AlGaInSb3 (Amm2, no. 38) / PBEsol / mean atomic volume 24.2 A^3/atom
MnMgGe (P4/nmm, no. 129) / PBEsol / mean atomic volume 15.7 A^3/atom [measured: volume 17.14 Å³/atom (diffraction)]
GaInZn2MgO6 (Pm, no. 6) / PBEsol / mean atomic volume 11.9 A^3/atom
Ga5FeHf (P4/mmm, no. 123) / r2SCAN / mean atomic volume 15.7 A^3/atom